Calculated properties

## BaCdBiBr (R-3m, No. 166)
DFT-PBEsol results
remark: without LO-TO splitting
highest optical phonon frequency at Γ: 122 cm-1

## GaAsS4 (I-4)
DFT (r2SCAN) results
remark: without LO-TO splitting
highest optical phonon frequency at Γ: 411 cm-1

## RbCdYF6 (P312, No. 149)
DFT (r2SCAN) results
remark: without LO-TO splitting
highest optical phonon frequency at Γ: 449 cm-1

## iodine trichloride (P-1, No. 2)
PET-OMAD-S+D3(BJ) (machine-learned potential) results
remark: without LO-TO splitting
highest optical phonon frequency at Γ: 341 cm-1

## tetragonal potassium azide (I4/mcm, No. 140)
r2SCAN+D3(BJ) results
remark: without LO-TO splitting
highest optical phonon frequency at Γ: 2113 cm-1
measured: highest zone-centre phonon = 2002 cm⁻¹ (infrared)

## Ti2W3 (R-3m, No. 166), +3% biaxial strain in (0001), no Poisson relaxation
MACE-MPA-0 (machine-learned potential) results
remark: without LO-TO splitting
highest optical phonon frequency at Γ: 253 cm-1

## Cu3AgIn (Cm, No. 8), external pressure of 10 GPa
DFT (r2SCAN) results
remark: without LO-TO splitting
highest optical phonon frequency at Γ: 228 cm-1

## Nb5Sn (Cmmm, No. 65)
DFT-PBEsol results
remark: without LO-TO splitting
highest optical phonon frequency at Γ: 251 cm-1

## SnGeSi4 (Imm2, No. 44), external pressure of 2 GPa
DFT (r2SCAN) results
remark: without LO-TO splitting
highest optical phonon frequency at Γ: 478 cm-1

## Hg3PtSn8 (Pm-3m, No. 221)
SevenNet-l3i5 (machine-learned potential) results
remark: without LO-TO splitting
highest optical phonon frequency at Γ: 147 cm-1

## orthorhombic cadmium diphosphide, uniaxial strain ε = -1.5% along [010]
r2SCAN+D3(BJ) results
remark: without LO-TO splitting
highest optical phonon frequency at Γ: 472 cm-1
measured: unstrained CdP2 (P43212): highest zone-centre phonon = 465.7 cm⁻¹ (single crystal, infrared reflectance)

## IrAgCuAl (F-43m, No. 216)
hybrid DFT (HSE06) results
remark: without LO-TO splitting
highest optical phonon frequency at Γ: 275 cm-1

## cupric oxide (P42/mmc, No. 131), +4.5% biaxial strain in (100), no Poisson relaxation
vdW-DF-cx results
remark: without LO-TO splitting
highest optical phonon frequency at Γ: 443 cm-1
measured: unstrained CuO (monoclinic tenorite, C2/c): highest zone-centre phonon = 633.5 cm⁻¹ (powder, in situ Raman)

## lithium peroxide (P42/mnm, No. 136)
hybrid DFT (HSE06) results
remark: without LO-TO splitting
highest optical phonon frequency at Γ: 941 cm-1
measured: LiO (P63/mmc): highest zone-centre phonon = 790 cm⁻¹ (powder, Raman)

## HfSnSe2Te2 (P-3m1)
rVV10 results
remark: without LO-TO splitting
highest optical phonon frequency at Γ: 188 cm-1

## Y2RuCo3 (R-3m, No. 166)
hybrid DFT (HSE06) results
remark: without LO-TO splitting
highest optical phonon frequency at Γ: 252 cm-1

## LiZnGe (F-43m, No. 216)
hybrid DFT (HSE06) results
remark: without LO-TO splitting
highest optical phonon frequency at Γ: 436 cm-1

## Ta4WN5 (P-6m2, No. 187)
DFT-PBEsol results
remark: without LO-TO splitting
highest optical phonon frequency at Γ: 621 cm-1

## TiIrZnAl (F-43m, No. 216)
DFT-PBEsol results
remark: without LO-TO splitting
highest optical phonon frequency at Γ: 296 cm-1

## GaTeH (P-1, No. 2)
DFT (LDA) results
remark: without LO-TO splitting
highest optical phonon frequency at Γ: 3998 cm-1

## double perovskite tricalcium tungstate
hybrid DFT (HSE06) results
remark: without LO-TO splitting
highest optical phonon frequency at Γ: 830 cm-1
measured: highest zone-centre phonon = 810 cm⁻¹ (polycrystal, Raman)

## Zn4AsPN6 (Cm, No. 8), +2% biaxial strain in (010), no Poisson relaxation
DFT (r2SCAN) results
remark: without LO-TO splitting
highest optical phonon frequency at Γ: 913 cm-1

## AgCd2GaSe4 (I-42m, No. 121)
DFT (r2SCAN) results
remark: without LO-TO splitting
highest optical phonon frequency at Γ: 236 cm-1

## CdHgTeSe (Cm), on the lattice of MgHgTeSe
DFT (r2SCAN) results
remark: without LO-TO splitting
highest optical phonon frequency at Γ: 187 cm-1